Calculated properties

CsPbClBr2 (space group P4/mmm) by DFT-LDA (remark: doubtful: it includes the strain energy of another functional's geometry) -> formation enthalpy -1.5 eV/atom
rock-salt NiO, fixed MnO cell by LAK -> magnetic moment per atom 1.0 Bohr magnetons per atom
Co2Pt5NiSi8 (space group #8), under uniaxial strain of +2% in the [100] direction by DFT (PBEsol) -> distance from Ni to its farthest first-shell neighbor 2.835 angstrom, average lateral strain -0.645 %
In2GaPAs2 (space group #156), under uniaxial strain of +2% in the [0001] direction by SevenNet-l3i5 (machine-learned potential) -> cell volume per atom 27 Å^3/atom
BaSeO3 (space group #11), fixed SrSeO3 cell by DFT (PBEsol) -> average nearest-neighbor distance 1.883 angstrom, Ba-site bond length averaged over the 7 nearest neighbours 2.668 angstrom
Ru4CuAl5 (space group #187), fixed Ag4CuAl5 cell by DFT (PBEsol) -> theoretical band gap 0.0 eV
Pb4SSe2Te (space group Cm), +0.75% biaxial strain in the (100) plane by DFT (PBEsol) -> cell parameter a 14.28 angstrom, b lattice parameter 4.372 angstrom, unit-cell parameter c 7.561 angstrom, crystal density 8.190 g/cc, average nearest-neighbor distance 3.029 angstrom, distance from selenium to the closest atom in its first coordination shell 3.051 angstrom
TiMo (space group C2/m), +2.25% uniaxial strain along [001] by DFT-LDA -> cell volume per atom 15 Å^3/atom
HfTi3N4 (space group P-6m2) by DFT (PBEsol) -> cell volume per atom 10 Å^3/atom
AgFeF4 (space group #65), under uniaxial strain of -1% in the [100] direction by DFT (PBEsol) -> magnetic moment per atom 0.0 Bohr magnetons per atom
FePt2Al (space group #123) by DFT (PBE) -> cell parameter a 3.819 angstrom, unit-cell parameter c 7.907 angstrom
MnNi2SnS6 (space group #8), +1.5% isotropic strain within the (001) plane by rev-vdW-DF2 -> cell volume per atom 17 Å^3/atom
Nb3WS4Se4, 2D slab, +3% in-plane uniaxial strain perpendicular to the shortest lattice vector, other dimensions fixed by DFT (PBE) -> theoretical band gap 0.0 eV
α-CdSO4 (space group Pmn21), -3% uniaxial strain along [001] by MACE-MPA-0 (machine-learned potential) -> cell volume per atom 13 Å^3/atom; vs observed: unstrained CdSO4 (Pmn21): volume = 12.12 Å³/atom (diffraction)
TaNbN2 (space group #25), under +3% shear between [100] and [001] by DFT (PBEsol) -> average DOS within approximately ±0.2 eV of the Fermi level 0.070 states/eV per atom, E_strain 7.376 meV atom⁻¹, shear stress 7.391 GPa
Mn6Cd2CN (space group #123) by HSE06 hybrid DFT -> theoretical band gap 0.0 eV
Pd2HgNiO4 (space group #12) by DFT-LDA -> crystal density 8.906 g/cc, average nearest-neighbor distance 1.944 angstrom, cell parameter a 11.80 angstrom, b lattice parameter 2.879 angstrom, unit-cell parameter c 5.913 angstrom, β (conventional cell) 95.60 deg
InAlO3 (space group R-3c) by HSE06 hybrid DFT -> theoretical band gap 3.7 eV
BaHgFeAs2 (space group #22) by PET-OMat-S (machine-learned potential) -> bulk modulus K 47 GPa
RuCo (space group #164), fixed RuRh cell by DFT (PBE) -> magnetic moment per atom 0.8 Bohr magnetons per atom
InGaPAs (space group P3m1), -1.2% biaxial strain in the (0001) plane by PET-OMAD-S (machine-learned potential) -> frequency of the lowest Γ-point optical mode (negative values denote imaginary frequencies) 48.00 1/cm
Zn4SnGeSi2N8 (space group #1) by DFT (PBEsol) -> electron effective mass m* 0.23 m₀
ScAl3O6 (space group #146) by r2SCAN meta-GGA -> formation enthalpy -3.4 eV/atom
MnCoNi6 (space group #123) by PET-OMat-S (machine-learned potential) -> bulk modulus K 184 GPa
Ca2YNbO6 (space group #9) by r2SCAN meta-GGA -> cell volume per atom 15 Å^3/atom
rock-salt SrO (space group Fm-3m) by DFT-LDA -> cell volume per atom 16 Å^3/atom; vs observed: volume = 17.01 Å³/atom (diffraction)
HfZrTiN3 (space group #12), +0.5% isotropic strain within the (001) plane by r2SCAN meta-GGA -> cell volume per atom 11 Å^3/atom
Mg3CdGe4O8 (space group #6) by DFT-LDA -> electron effective mass m* 0.68 m₀
In2GaAlO6 (space group #146) by DFT (PBEsol) (remark: without LO-TO splitting) -> highest Γ-point phonon frequency 652 1/cm
CdBe2N2 (space group #164), fixed MgBe2N2 cell by DFT (PBEsol) -> harmonic mean of the directional hole effective masses 0.557 m₀
MnP-type PtGe (space group Pnma), -2.4% biaxial strain in the (001) plane by MACE-MPA-0 (machine-learned potential) -> E_strain 12.25 meV atom⁻¹, average in-plane stress (tensile positive) -4.999 GPa
Sc3Al2N5 (space group #139), under +1.12% shear between [110] and [001] by DFT (PBEsol) -> E_strain 0.758 meV atom⁻¹, shear stress 2.122 GPa